Simulation summary

[PBE] RbHf2SbS3 (space group Pm, #6): average volume per atom = 29 Å³ per atom
[r2SCAN] TaBO4 (space group I41/amd): average volume per atom = 9 Å³ per atom [measured: volume = 8.82 Å³/atom (diffraction)]
[r2SCAN] CaLa3Si2I4 (space group Pm, #6): ρ = 5.06 g/cc, E_compound − E_competing phases = 99 meV/atom, cohesive energy Ec = 4.16 eV atom⁻¹, N(EF) = 0.29 per eV per atom
[PBE, from the optical spectrum] CaAg2Si2 (space group I4/mmm), wavelength: 633, thickness: 10: plasma frequency of the conduction electrons = 5.38 eV
[r2SCAN+rVV10, from the optical spectrum] PdTe4Se3 (space group R-3m, #166): plasma frequency of the conduction electrons = 6.41 eV
[r2SCAN+rVV10] K4AuBi3 (space group C2, #5), NSP calculation: theoretical bandgap = 0.3 eV
[r2SCAN] La2W3O12 (space group C2/c, #15): average volume per atom = 15 Å³ per atom
[r2SCAN+rVV10] Zn3ONBr (space group P3m1): ρ = 5.55 g/cc, cohesive energy Ec = 2.99 eV atom⁻¹